PBE+D3(BJ) gives wurtzite MgSe (P63mc) a bulk modulus K of 50 GPa. Experiment gives MgSe (Fm-3m) a bulk modulus of 62.8 GPa (powder, energy-dispersive X-ray diffraction under pressure).

MACE-MPA-0 (machine-learned potential) predicts that PtSi (F-43m) has a bulk modulus K of 117 GPa.

PBE gives rhombohedral Li2TaNbO6 (R-3) a bulk modulus K of 143 GPa.

PBEsol predicts that Ge3Si3N8 (R-3m) has a bulk modulus K of 267 GPa.

r2SCAN+D3(BJ) predicts that trigonal In3GaSe4 (P3m1) has a bulk modulus K of 28 GPa.

PET-OMat-S (machine-learned potential) gives tetragonal Fe2Co3Pd3 (P4mm) a bulk modulus K of 133 GPa.

PBEsol predicts that cubic YTiO3 (Pm-3m) has a bulk modulus K of 205 GPa. When YTiO3 (orthorhombic perovskite (GdFeO3 type), Pnma) is measured, the bulk modulus is 163 GPa (295 K, synchrotron powder XRD in diamond-anvil cell).

SevenNet-l3i5 (machine-learned potential) predicts that orthorhombic FeCo3B2 (Fmm2) has a bulk modulus K of 240 GPa.